Simulation summary

Formula, Space group, Case, measured, Method, Remark, Result
BaCaCdPAs, Cmc21, "(100) surface, 6.5 Å film", -, HSE, -, ionisation energy 3.93 eV
LuCuCoP2, I-4m2, -, -, GGA-PBEsol, -, ΔEf -0.84 eV atom⁻¹
Pt2NiCu3(110) surface, C2/m, 10.1 Å slab, -, EAM (force field), -, surface energy γ 2.61 J/m^2
Ta8Zn, -, "(110) film, around 14 Å in thickness", -, HSE, -, DOS within ~0.2 eV of EF 0.732 states/eV per atom
Sr2Au3Ga6(10-10) surface, P-62m, 6.8 Å slab, -, AM05, -, DOS within ~0.2 eV of EF 0.404 states/eV per atom
TiRu2Si(110) surface, Fm-3m, 6.3 Å slab, bulk TiRu2Si (Fm-3m): band gap = 0.24 eV (polycrystal), HISS, -, calculated electronic band gap 0.00 eV
BaIrIn4, Pmma, "Ga substituting for In (next to 2 Ir), 1 in 16", -, r²SCAN+SOC, -, DOS within ~0.4 eV of EF 0.344 states/eV per atom
SrNiH6, R-3m, -, -, BEEF-vdW, -, hole conductivity effective mass (directional harmonic mean) 0.549 m0
Hf3NbTi2C6, C2/m, "neutral Nb_Hf center (site 1 of 2), 24-atom simulation cell, with respect to the elemental phases", -, PET-OMat-S (machine-learned potential), -, defect formation enthalpy ΔHf 0.74 eV
Y4ScSe7, Cm, "P_Se center (site 5 of 7), on 1 of 21 sublattice sites", -, HSE03, -, DOS within ~0.4 eV of EF 0.134 states/eV per atom
cubic magnesium nitride, -, "Se_N center (site 1 of 2), on 1 of 16 sublattice sites", -, PET-MAD-S 1.6 (machine-learned potential), -, ΔE_sub 0.49 eV
ordered YIr2Ge0.5Si1.5, P-4m2, -, -, HISS, -, DOS within ~0.4 eV of EF 0.364 states/eV per atom
ordered In0.5Al0.5S, C2, -, -, PET-OMat-S (machine-learned potential), doubtful: it relaxed to a cell whose proportions differ from the given one's by over 8%, lowest zone-center optical phonon frequency (negative if imaginary) 24.38 cm^-1
AgCuNiSn(10-10) surface, R-3m, 3.8 Å slab, -, HISS, -, DOS within ~0.2 eV of EF 0.296 states/eV per atom
La2RhPdGe4, Pm, "neutral Va_Ge center (site 2 of 4), 32-atom simulation cell, with respect to the elemental phases", -, r²SCAN, -, defect formation enthalpy ΔHf 1.92 eV
mitrofanovite Pt3Te4, -, "In_Pt center (next to 6 Te), on 1 of 12 sublattice sites", -, r²SCAN, -, DOS within ~0.4 eV of EF 0.381 states/eV per atom
BaSrSnO4, Cmcm, "La substituting for Sr, 1 in 6", -, r²SCAN, -, lattice constant a 5.846 Å; length of lattice vector b 13.01 Å; length of lattice vector c 5.850 Å; average distance from the dopant site to its 9 nearest neighbors 2.713 Å; change in average atomic volume 1.428 %
Ca2MnSnSe4, P2/m, "neutral Mn vacancy, 32-atom cell, from the pure elements", -, HSE, doubtful: it includes the strain energy of another functional's geometry, defect formation enthalpy ΔHf 2.73 eV
Sc8Ta, I4/mmm, "(001) surface, 4.5 Å film", -, HSE, -, work function Φ 2.93 eV
β-PbO2, P42/mnm, "(100) surface, 5.0 Å film", -, r²SCAN, -, avg. NN distance rNN 2.129 Å; slab thickness between the outermost nuclei 4.628 Å; minimum distance between any two atoms 2.124 Å
Sc4As3Se, Pm-3m, -, -, r²SCAN, -, Poisson's ratio (Hill) 0.224; vL (polycrystal) 5.992 km s⁻¹; shear sound speed (polycrystalline) 3.576 km s⁻¹; Debye temperature from elastic wave velocities 431.2 K
Ag3CuIn3, P63/mmc, -, -, optPBE-vdW, doubtful: it includes the strain energy of another functional's geometry, ΔEf 0.05 eV atom⁻¹
CoAg2Cu, P3m1, -, -, r²SCAN, -, DOS within ~0.4 eV of EF 0.480 states/eV per atom; spin polarisation near the Fermi level -45.04 %; largest atomic spin magnetic moment 2.056 μ_B
2H-tantalum disulfide, -, -, -, optB86b-vdW, doubtful: the cell's symmetry or starting geometry may have kept it from a lower structure, DOS within ~0.4 eV of EF 0.638 states/eV per atom